Ge3Se2SnTe2 (space group R3m) (-2.25% uniaxial strain along [1-100], other dimensions held) was studied in r2SCAN+rVV10 (remark: doubtful: the gap is so narrow that the bands may be inverted), where its hole mass (harmonic mean over directions) equals 0.154 m_e.
Fe5Si7 (space group I4mm) (-3% biaxial strain in the (001) plane, other dimensions held) was studied in PBEsol (remark: doubtful), where its energy relative to the unstrained cell equals 36.03 meV/atom.
Within SevenNet-0+D3(BJ) (machine-learned potential), Ga4GeSb2Te (space group Fmm2) (Fmm2 order) is found to have a bulk modulus of 41 GPa.
Within MS-PBEl, C3NbV2W (space group R3m) is found to have a density of states within about 0.2 eV of the Fermi level of 0.521 states/eV per atom.
Within SevenNet-l3i5 (machine-learned potential), NaRhF6 (space group R-3) (+0.5% biaxial strain in the (0001) plane) is found to have a volume of 15.7 Å³/atom.
Al2BiIn8P8Sb (space group Pm) was studied in r2SCAN+rVV10 (remark: doubtful: it includes the strain energy of another functional's geometry), where its formation energy equals -0.30 eV/atom.
Within HSE06, BiPSr2Zn (space group Cmc21) (at 4 GPa) is found to have a calculated band gap of 0.42 eV.
Within r²SCAN, thorium oxyfluoride (ThOF2) (space group Pmmn) is found to have a hole mass (harmonic mean over directions) of 1.036 m_e.
Within PET-OMat-S (machine-learned potential), Fe7Ni3PdPt3 (space group P4mm) is found to have a formation energy of -0.11 eV/atom.
Measurements on Ga2O3 (C2/m) find a formation enthalpy of -1089 kJ/mol (298 K, Kubaschewski thermochemical tables). beta-Ga2O3 (space group C2/m) was studied in LDA (remark: doubtful: it includes the strain energy of another functional's geometry), where its formation energy equals -2.20 eV/atom.
Ag3Ga2 (space group C2/m) was studied in HSE06, where its calculated band gap equals 0.00 eV.
Experiment gives unstrained ZnGa2Se4 (defective stannite, I-42m) a band gap of 2.32 eV (single crystal, 298 K, optical absorption). Within r2SCAN0, ZnGa2Se4 (space group Fd-3m) (-4.5% uniaxial strain along [110], other dimensions held) is found to have a calculated smallest direct gap of 2.279 eV.